First-principles data

## Mg$_6$RuO$_8$ in Fm$\bar{3}$m
HSE06 hybrid DFT results
calculated lowest direct bandgap: 2.08 eV

## Ca$_2$NdNbO$_6$ in P2$_1$
HSE06 hybrid DFT results
remark: 4f levels left out
calculated lowest direct bandgap: 5.50 eV

## HgGa$_4$P$_4$Se in R3m
HSE06 hybrid DFT results
calculated lowest direct bandgap: 1.64 eV

## BaMgF$_4$ in Cmc2$_1$
HSE06 hybrid DFT results
calculated lowest direct bandgap: 9.33 eV
calculated band gap with SOC: 9.28 eV
expt.: optical gap 9.5 eV (absorption onset from transmission and excitation spectra)

## AsS5Br in P1
HSE06 hybrid DFT results
calculated lowest direct bandgap: 3.21 eV

## Ba$_2$SiSe$_3$S in P2$_1$
HSE06 hybrid DFT results
calculated lowest direct bandgap: 3.59 eV

## Ca$_2$NI in P6$_3$/mmc
HSE06 hybrid DFT results
calculated lowest direct bandgap: 3.45 eV
calculated band gap with SOC: 3.23 eV

## Ag2MnF6 in P-3
r2SCAN+U results
calculated lowest direct bandgap: 1.67 eV